CHGNet 0.3.0 (machine-learned potential) gives the (110) surface of FeNi4Pd (space group C2/m, no. 12) (6.4 Å thick) a γ_surf of 1.58 J m-2. HSE12s gives the (100) surface of Ta3NbV (space group C2/m) (13.2 Å film) a calculated band gap of 0.00 eV. PET-OMat-S (machine-learned potential) gives the (110) surface of Al3Fe4Mn (space group P4/mmm, no. 123) (6.0 Å thick) a γ_surf of 2.14 J m-2. DFT (LDA) gives the (001) surface of C3Nb2Zr2 (space group C2/m, no. 12) (5.3 Å thick) (remark: doubtful: it includes the strain energy of another functional's geometry) a γ_surf of 2.73 J m-2. SevenNet-0 (machine-learned potential) predicts that CoGaY (space group P-62m, no. 189) has a bulk modulus B of 97 GPa. optB88-vdW gives a neutral Ti-on-La antisite in LaTi2FeO6 (space group R3) (40-atom cell) a density of states N(E) averaged over approximately E_F ± 0.4 eV of 0.473 states/eV per atom, an electron spin polarization in an energy window around E_F of -67.57 %, a net spin magnetic moment per cell of 13 μB and a maximum site-projected spin moment of 3.478 μB. DFT-PBEsol gives Ti3Co2 (space group P4/mmm) an enthalpy of formation of -0.34 eV/atom. DFT-r2SCAN gives a neutral H interstitial in Mg4Pd3 (space group R-3) (28-atom cell) a displacement d_max of the most displaced host atom of 0.114 angstrom. DFT-PBEsol gives CsNa2S4Ta (space group I-42m, no. 121) an enthalpy of formation of -1.19 eV/atom. DFT-PBEsol predicts that an O_N center (site 2 of 4) in N7NbTi4Zr2 (space group R-3m, no. 166) (doped with 4.76% oxygen) has a density of states N(E) averaged over approximately E_F ± 0.4 eV of 0.392 states/eV per atom. DFT-r2SCAN gives a neutral v_Ga center (next to 1 In, 2 Se and 1 Te) in a sheet of GaIn2Se2Te (cell size N_atoms = 36) (remark: doubtful) an electron work function of 5.73 eV. BEEF-vdW gives In substituting for Zn in Cd3ZnS3Se (space group Cm) (1 in 4) (remark: doubtful: it includes the strain energy of another functional's geometry) a ΔE_sub of 0.98 eV. DFT-HSE06 predicts that a neutral v_Ga center (9-fold site) in Ga2Sr2Zn (space group C2/m, no. 12) (30 atoms per supercell, pure elements as reference) (remark: doubtful: it includes the strain energy of another functional's geometry) has an energy of formation of 1.10 eV. PET-MAD-S 1.6 (machine-learned potential) gives ZrTa2WC4 (space group I-4m2) a bulk modulus B of 271 GPa. r2SCAN+SOC gives a neutral v_Au center (site 4 of 4) in AgAuIn (space group P3m1, no. 156) (48 atoms per supercell, pure elements as reference) (remark: doubtful: it includes the strain energy of another functional's geometry) an energy of formation of 0.35 eV. DFT-HSE06 gives rock salt LuSe (space group Fm-3m, no. 225) a calculated band gap of 0.00 eV. HISS predicts that the (10-10) surface of Nb5Ta4 (space group P-3m1, no. 164) (8.0 Å thick) has an electron work function of 3.88 eV. r2SCAN+rVV10 predicts that a Pt_Ni center in BNi2Sc (space group P3212, no. 153) (1 out of 18) has a ΔE_sub of -0.82 eV. DFT-r2SCAN gives GaN2Y (space group P3m1, no. 156) (remark: doubtful) an orientationally averaged effective hole mass (harmonic average) of 1.649 m0. optPBE-vdW predicts that a (11-20) film of KIrS2 (about 11 Å thick (on the ordered crystal's own axes), with Cs for the outermost K) has an ionisation energy of 2.89 eV. DFT-HSE06 gives a Ca_Sr center in Al2CuSr (space group R-3m, no. 166) (1 out of 8) a density of states N(E) averaged over approximately E_F ± 0.4 eV of 0.450 states/eV per atom. DFT-HSE06 gives a neutral Va_Ta center (next to 6 Ge, 7 Ta and 1 V) in Ge6Ta9V (space group Amm2, no. 38) (cell size N_atoms = 32) a density of states N(E) averaged over approximately E_F ± 0.4 eV of 0.378 states/eV per atom. DFT-r2SCAN gives a neutral Si vacancy (4-fold site) in Ca2Ni4InSi3 (space group P-4m2) (30-atom cell, from the pure elements) an energy of formation of 1.43 eV. SevenNet-l3i5 (machine-learned potential) predicts that the (110) surface of α-SiZr (9.9 Å thick) has a γ_surf of 1.77 J m-2. r2SCAN+rVV10 predicts that a Ni_S center in GaS (space group R-3m, no. 166) (1 out of 14) has a cell length a of 3.571 angstrom, a lattice parameter c of 22.55 angstrom, an average of the 3 shortest interatomic distances from the doping site of 2.347 angstrom and a relative change in volume per atom of -3.960 %. PET-OMat-S (machine-learned potential) predicts that Fe13InGa2 (space group Amm2) has an enthalpy of formation of 0.02 eV/atom. GFN1-xTB (tight binding) gives CSi8Sn (space group Cm, no. 8) a V/N of 20.0 Å3/atom. DFT-r2SCAN gives a Sn_Bi center (site 1 of 3) in Bi4O4Se3 (space group Amm2, no. 38) (doped with 12.5% tin) (remark: doubtful) a net spin magnetic moment per cell of 0.333 μB and a maximum site-projected spin moment of 0.048 μB. DFT-PBEsol gives S4V3 (space group C2/m, no. 12) (remark: not the ground state) a density of states N(E) averaged over approximately E_F ± 0.2 eV of 0.541 states/eV per atom, an electron spin polarization in an energy window around E_F of 6.26 % and a maximum site-projected spin moment of 1.389 μB. DFT-HSE06 gives a (001) surface slab of CaIn2Ni (about 8 Å thick, with aluminum in place of the outermost indium) an electron work function of 3.97 eV. Measurements on Sn3Y5 (P63/mcm) find a formation enthalpy of -582.4 kJ/mol (calorimetry). optPBE-vdW predicts that Sn3Y5 (space group I4/mcm, no. 140) (remark: doubtful: it includes the strain energy of another functional's geometry) has an enthalpy of formation of -0.72 eV/atom. B3LYP predicts that a neutral N_i center in La3N3O4Si2 (space group I-4m2, no. 119) (cell size N_atoms = 60) has a calculated largest energy gap near the Fermi level of 2.319 eV, a calculated HOMO-LUMO gap of 2.319 eV, a net spin magnetic moment per cell of 1 μB and a maximum site-projected spin moment of 0.226 μB.